Simulation summary

## Pb₂TiSnO₆ [I4/m]
SevenNet-0 (machine-learned potential) results
volume per atom: 13 Å3/atom

## WMoSe4 [P-6m2], -0.8% biaxial strain in the (0001) plane
rev-vdW-DF2 results
relative change in the (0001) interplanar spacing: 0.374 %

## Cu [I4/mmm]
PBEsol results
volume per atom: 12 Å3/atom
lab value: Cu (Fm-3m): volume = 11.60 Å³/atom (diffraction)

## TaNbVN₃ [P3m1], +3.6% biaxial strain in the (0001) plane
PBE results
volume per atom: 11 Å3/atom

## WS₃ [Pm-3m]
LDA results
average DOS within approximately ±0.2 eV of the Fermi level: 0.613 states/eV per atom
Fermi velocity averaged over the Fermi surface: 5.694 10⁵ m/s

## HfSnO4 [P-3m1], +2% biaxial strain in the (0001) plane
LDA results
strain energy: 13.41 meV atom⁻¹
mean biaxial stress (tension positive): 8.146 GPa

## Cd₃SnS₄ [Cmmm]
PET-OMat-S (machine-learned potential) results
lowest zone-center optical phonon frequency (negative if imaginary): 31.07 cm^-1

## Eu₂AuAsP [Cmc2₁]
PBE+U results
total magnetic moment per atom: 2.8 μB/atom

## ordered Sn₀.₅Si₀.₅O₂ [P2], +2% biaxial strain in the (001) plane
rigid-ion Morse (force field) results
strain energy: 1.088 meV atom⁻¹
mean biaxial stress (tension positive): 0.502 GPa

## VTe₂, atomically thin sheet
HSE06 results
total magnetic moment per atom: 0.3 μB/atom

## Ag₂CoMn₃O₈ [R3m]
r2SCAN results
total magnetic moment per atom: 0.0 μB/atom

## VReIr₆ [P-6m2], +1.5% biaxial strain in the (10-10) plane
PET-OMat-S (machine-learned potential) results
strain energy: 13.92 meV atom⁻¹
mean biaxial stress (tension positive): 9.912 GPa

## NiAl₂ [I4/mmm], -1% biaxial strain in the (001) plane
PBEsol results
volume per atom: 13 Å3/atom

## HfPtS₂Se₂ [P2/m]
HSEsol results
theoretical min. direct gap: 1.398 eV

## ordered In₀.₇₅Al₀.₂₅P₀.₇₅Sb₀.₂₅ [Pmm2]
HSE06 results
theoretical band gap: 1.3 eV

## SrMgFeH₆ [F-43m]
PBE results
remark: doubtful
harmonic mean of the directional hole effective masses: 7.788 m_e

## ScIn₂GaO₆ [R3]
MACE-MPA-0 (machine-learned potential) results
volume per atom: 12 Å3/atom

## tetragonal perovskite SrZrO₃
PBEsol results
theoretical band gap: 3.7 eV

## MoReSe₄ [Cm]
r2SCAN+D3(BJ) results
Se-site bond length averaged over the 3 nearest neighbours: 2.528 Å

## RuCoSnAl [P4mm], -1% biaxial strain in the (001) plane
CHGNet 0.3.0 (machine-learned potential) results
strain energy: 1.264 meV atom⁻¹
mean biaxial stress (tension positive): -1.360 GPa

## PbMgSe₂ [P3m1]
PET-MAD-S 1.6 (machine-learned potential) results
formation enthalpy: -0.9 eV per atom

## matlockite-type BiOI
r2SCAN+D3(BJ) results
volume per atom: 25 Å3/atom
lab value: volume = 24.34 Å³/atom (295 K, diffraction)

## IrPt₂NiSi₄ [Pm], +0.5% biaxial strain in the (010) plane
PBEsol results
cell length a: 5.407 Å
unit-cell parameter b: 3.486 Å
unit-cell parameter c: 5.925 Å
theoretical density: 11.20 g/cm³
avg. NN distance rNN: 2.369 Å
minimum distance from Pt to its nearest neighbors: 2.406 Å

## Ti [P6/mmm], +3% biaxial strain in the (10-10) plane, other dimensions held
GFN1-xTB (tight binding) results
lowest zone-center optical phonon frequency (negative if imaginary): 31.05 cm^-1

## ordered Mg₀.₅Zn₀.₅SnO₃ [R3]
LDA results
electron effective mass m*: 0.26 m_e

## ordered Hf₀.₅Zr₀.₅N [P4/mmm], +2.4% biaxial strain in the (001) plane, other dimensions held
optB88-vdW results
average DOS within approximately ±0.2 eV of the Fermi level: 0.329 states/eV per atom
Fermi velocity averaged over the Fermi surface: 9.616 10⁵ m/s

## tetragonal SiS₂, +1.6% biaxial strain in the (001) plane
PBE results
cell length a: 5.730 Å
unit-cell parameter c: 8.584 Å
theoretical density: 2.173 g/cm³
avg. NN distance rNN: 2.154 Å
minimum distance from S to its nearest neighbors: 2.154 Å
distance from S to its farthest first-shell neighbor: 2.154 Å
lab value: unstrained SiS2 (I-42d): a = 5.42, c = 8.718 Å (diffraction); unstrained SiS2 (orthorhombic, Ibam): density = 2.04 g/cm³

## VSnSe₄ [P2/m], -1.5% uniaxial strain along [010]
rVV10 results
remark: doubtful
strain energy: 0.686 meV atom⁻¹

## ordered AlTe₀.₂₅Se₀.₅S₀.₂₅, atomically thin sheet, +1% uniaxial strain in its plane, at right angles to a shortest lattice vector
PBE0@PBE results
theoretical min. direct gap: 2.902 eV

## InSbSeTe2, sheet, on the lattice of BiSbSeTe2
PBEsol results
avg. NN distance rNN: 2.896 Å
thickness d from the bottommost to the topmost atom: 6.821 Å
In-site bond length averaged over the 6 nearest neighbours: 2.918 Å

## GeZnSSe [P-6m2]
PBE+rVV10L results
remark: doubtful: the gap is so narrow that the bands may be crossed or inverted
theoretical band gap: 0.0 eV

## Mg2Hg3S4Se [R3m]
PBEsol results
formation enthalpy: -0.7 eV per atom